Computed values

Compound & Symmetry & Case & Functional & Remark & Result & measured \\
\hline
tetragonal hafnium zirconium titanium nitride (HfZrTi$_2$N$_4$) & I-4m2 & - & DFT-PBE & - & formation enthalpy -1.7 eV atom⁻¹ & - \\
Tc & Fm-3m & - & PET-OMAD-S (machine-learned potential) & - & compression modulus 266 GPa & Tc (hcp, P63/mmc): bulk modulus 281 GPa (polycrystal, 298 K) \\
B1 RbF & - & at a pressure of 1 GPa & DFT (LDA) & - & directional harmonic mean hole mass ⟨1/m$_h$*⟩⁻¹ 2.101 m₀ & - \\
C15 Ni$_2$La & - & - & DFT (r2SCAN) & - & density of states N(E) averaged over approximately E$_F$ ± 0.2 eV 0.557 states/eV per atom & - \\
InBPSb & R3m & - & DFT-PBEsol & - & minimum optical phonon frequency ω$_{min}$ at the Γ point (imaginary modes negative) 62.83 cm⁻¹ & - \\
orthorhombic strontium silicide (Sr$_2$Si) & Pnma & - & DFT-PBEsol & - & compression modulus 31 GPa & - \\
Hf2ZrC3 & P-3m1 & - & DFT (r2SCAN) & - & density of states N(E) averaged over approximately E$_F$ ± 0.2 eV 0.123 states/eV per atom; polarization-averaged intraband plasma energy 3.536 eV; basal-plane Drude plasma energy ħω_p 3.551 eV; c-axis Drude plasma frequency 3.504 eV; direction-averaged ρλ 29.04 10⁻¹⁶ Ω m²; resistivity–mean free path product in the basal plane 28.84 10⁻¹⁶ Ω m² & - \\
tetragonal TiCoCu$_2$ intermetallic & P4mm & - & DFT (LDA) & - & Fermi-surface average of v$_F$ 2.680 10⁵ m/s & - \\
cubic PtCu$_2$Al intermetallic & Fm-3m & - & PW91 & without LO-TO splitting & highest phonon wavenumber at q = 0 (without LO–TO splitting) 238 cm⁻¹ & - \\
face-centered cubic Ti & - & - & AM05 & - & average volume per atom 17 Å³ per atom & Ti (P63/mmc): volume 17.64 Å³/atom (diffraction) \\
tetragonal tungsten vanadium silicide (WVSi$_4$) & P4/mmm & - & PET-OMAD-S (machine-learned potential) & - & C$_{44}$ 171.0 GPa; VRH Poisson's ratio 0.189; speed of sound (longitudinal, polycrystalline) 7.325 km s⁻¹; transverse sound velocity v$_t$ of the polycrystalline aggregate 4.537 km s⁻¹; Debye temperature from elastic wave velocities 634.2 K & - \\
C & Fd-3m & +0.8% uniaxial strain along [001] & DFT-PBE & - & minimum optical phonon frequency ω$_{min}$ at the Γ point (imaginary modes negative) 1289 cm⁻¹ & - \\
AlB2-type MgB$_2$ & P6/mmm & -0.8% strain applied along the [0001] axis & DFT-PBEsol & - & density of states N(E) averaged over approximately E$_F$ ± 0.2 eV 0.232 states/eV per atom; Fermi-surface average of v$_F$ 8.483 10⁵ m/s; polarization-averaged intraband plasma energy 7.157 eV; basal-plane Drude plasma energy ħω_p 7.206 eV; c-axis Drude plasma frequency 7.058 eV; direction-averaged ρλ 8.926 10⁻¹⁶ Ω m² & MgB2 (P6/mmm): plasma energy 6.3 eV (roughly, along c, from the spectral weight below 1.7 eV, at room temperature, by ellipsometry and reflectivity, on a single crystal); unstrained MgB2 (P6/mmm): plasma energy 6.3 eV (in the basal plane, 295 K, ellipsometry and reflectivity) \\
rhombohedral sodium thallium oxide (NaTlO$_2$) & R-3m & - & DFT-PBEsol & - & conduction-band effective mass 0.23 m₀ & - \\
cubic BP & - & at a pressure of 6 GPa & DFT-PBEsol & - & lattice thermal conductivity at 300 K, averaged over x, y and z 611.3 W/m-K; κ$_l$,avg (300 K, no isotope scattering) 697.7 W/m-K & BP (F-43m) at ambient pressure: thermal conductivity 350 W/(m K) (300 K) \\
HfNbC2 & P-3m1 & - & SevenNet-l3i5 (machine-learned potential) & - & minimum optical phonon frequency ω$_{min}$ at the Γ point (imaginary modes negative) 72.12 cm⁻¹ & - \\
niccolite (NiAs) & - & ε$_{biax}$ = +2% in the (0001) plane, all other strains zero & DFT-PBEsol & - & density of states N(E) averaged over approximately E$_F$ ± 0.2 eV 0.631 states/eV per atom; polarization-averaged intraband plasma energy 6.372 eV; basal-plane Drude plasma energy ħω_p 6.406 eV; c-axis Drude plasma frequency 6.302 eV; direction-averaged ρλ 7.885 10⁻¹⁶ Ω m²; resistivity–mean free path product in the basal plane 7.822 10⁻¹⁶ Ω m² & - \\
rock-salt ScSb & Fm-3m & - & PET-OMAD-S (machine-learned potential) & - & speed of sound (longitudinal, polycrystalline) 4.534 km s⁻¹; transverse sound velocity v$_t$ of the polycrystalline aggregate 2.533 km s⁻¹; Debye temperature from elastic wave velocities 289.4 K & - \\
HT-LCO & - & under an applied pressure of 5 GPa & DFT-PBEsol & doubtful & directional harmonic mean hole mass ⟨1/m$_h$*⟩⁻¹ 3.143 m₀ & - \\
rock-salt TiC & Fm-3m & at 3 GPa & DFT-PBE & - & density of states N(E) averaged over approximately E$_F$ ± 0.2 eV 0.146 states/eV per atom & - \\
GeSi3 & P-4m2 & - & DFT (r2SCAN) & - & computed smallest valence-to-conduction band gap at the same k-point 0.859 eV & - \\
rock-salt AgBr & Fm-3m & - & DFT-PBEsol & - & compression modulus 52 GPa & bulk modulus 37.77 GPa (isothermal) \\
otavite (CdCO3) & R-3c & - & DFT-PBE & - & average volume per atom 12 Å³ per atom & volume 11.39 Å³/atom (diffraction) \\
hexagonal HfB$_2$ & - & - & DFT-PBEsol & - & average volume per atom 10 Å³ per atom & volume 9.90 Å³/atom (diffraction) \\
rhombohedral yttrium lutetium boride (Y$_2$LuB$_6$) & R-3m & - & PET-OMAD-S (machine-learned potential) & - & average volume per atom 11 Å³ per atom & - \\
cristobalite-type BPO4 & I-4 & +3% biaxial strain in the (100) plane & DFT-PBEsol & - & compression modulus 47 GPa & BPO4 (I-4): bulk modulus 56 GPa (powder, high-pressure X-ray diffraction) \\
tetragonal In$_3$P$_2$As & I-4m2 & - & DFT-PBEsol & - & Debye temperature from elastic wave velocities 273.4 K & - \\
L12 Pt3In & Pm-3m & -0.5% biaxial strain in the (001) plane & DFT (r2SCAN) & - & resistivity–mean free path product in the basal plane 9.336 10⁻¹⁶ Ω m²; ρ × λ parallel to the c axis 9.877 10⁻¹⁶ Ω m²; ΔE vs. the undeformed cell 0.667 meV/atom; mean in-plane stress (negative in compression) -1.316 GPa & - \\
delafossite CuAlO2 & R-3m & +0.5% biaxial strain in the (0001) plane & rigid-ion Morse (force field) & - & ΔE vs. the undeformed cell 0.584 meV/atom; mean in-plane stress (negative in compression) 1.890 GPa & - \\
cubic LiPdIn$_2$ intermetallic & Fm-3m & - & optB88-vdW & - & computed energy gap 0.0 eV & - \\
AlBNAs & R3m & +0.8% biaxial strain in the (10-10) plane & DFT-PBEsol & - & minimum optical phonon frequency ω$_{min}$ at the Γ point (imaginary modes negative) 152.3 cm⁻¹ & - \\
NaCl-type AgCl & - & initially in the B1 phase & DFT-PBEsol & - & average volume per atom 20 Å³ per atom & volume 21.33 Å³/atom (diffraction) \\